| crystal | space group | case | theory | remark | result | experimental value |
|---|---|---|---|---|---|---|
| Ga5AlN6 | Cm | +2.4% biaxial strain in the (010) plane | SevenNet-l3i5 (machine-learned potential) | - | energy relative to the unstrained structure 15.12 meV/atom; mean in-plane stress σ_∥ (positive = tensile) 8.611 GPa | - |
| HfTi2NbO8 (hafnium titanium niobium oxide) | Imm2, no. 44 | - | DFT-PBEsol | - | mean density of states in a window of roughly ±0.4 eV centred on E_F 0.471 states/eV per atom; electron spin polarization in an energy window around E_F 19.76 %; largest single-site spin moment (m_max) 0.216 μB | - |
| Re-Mn-Pt compound Re3Mn3Pt2 | Amm2, no. 38 | - | DFT-PBEsol | - | atomic volume 13 A^3/atom | - |
| TaNb3N4 | R-3m | at 4 GPa | revTPSS | - | atomic volume 11 A^3/atom | - |
| α-NaS | P-62m | +2% uniaxial strain along [11-20] | DFT-PBEsol | - | atomic volume 22 A^3/atom | unstrained NaS (R-3m): volume 26.23 Å³/atom (diffraction) |
| BAs | P63/mmc | +4.5% uniaxial strain along [11-20] | vdW-DF | - | energy relative to the unstrained structure 31.30 meV/atom; axial stress under uniaxial loading (tensile positive) 10.49 GPa | - |
| Mn-Fe-Co-Ni compound MnFeCoNi | Pmm2, no. 25 | - | MACE-MPA-0 (machine-learned potential) | not the ground state | compression modulus 129 GPa | - |
| HfMoCN | P3m1, no. 156 | - | MACE-MPA-0 (machine-learned potential) | - | stiffness matrix element C44 45.11 GPa; ν_H 0.337; longitudinal acoustic velocity (polycrystalline average) 5.916 km/s; speed of sound (shear waves, polycrystal) 2.932 km/s; Θ_D (elastic) 436.1 K | - |
| CdZnGa4O8 | F-43m | -3.6% biaxial strain in the (110) plane, other dimensions held | DFT (LDA) | doubtful | hole conductivity effective mass (directional harmonic mean) 1.858 m₀ | - |
| Al2PAs | R3m, no. 160 | -1.2% biaxial strain in the (0001) plane | PET-OMat-S+D3(BJ) (machine-learned potential) | - | atomic volume 21 A^3/atom | - |
| Fe-Pt-Ni compound Fe2PtNi | R-3m, no. 166 | - | SevenNet-0 (machine-learned potential) | - | lowest q = 0 optical phonon frequency ν_opt (minus sign if imaginary) 54.83 cm-1 | - |
| YScGa2N4 (yttrium scandium gallium nitride) | P4/mmm, no. 123 | - | DFT (r2SCAN) | doubtful | mean density of states in a window of roughly ±0.2 eV centred on E_F 0.041 states/eV per atom | - |
| CuTaS3 (copper tantalum sulfide) | Pnma, no. 62 | +1% biaxial strain in the (001) plane | hybrid DFT (HSE06) | - | calculated minimum direct band gap 1.144 eV | unstrained CuTaS3 (Pnma): band gap 1.24 eV (photoluminescence) |
| Na3AgS2 (sodium silver sulfide) | Ibam, no. 72 | +1% biaxial strain in the (001) plane, other dimensions held | DFT-PBEsol | - | conduction-band effective mass 0.37 m₀ | - |
| Cd4SSeTe2 | Pm, no. 6 | +1.2% biaxial strain in the (001) plane | PET-OMAD-S (machine-learned potential) | - | atomic volume 31 A^3/atom | - |
| PrPd2Sb2 (praseodymium palladium antimonide) | I4/mmm, no. 139 | - | DFT-PBE | - | ΔH_f -0.8 eV atom⁻¹ | - |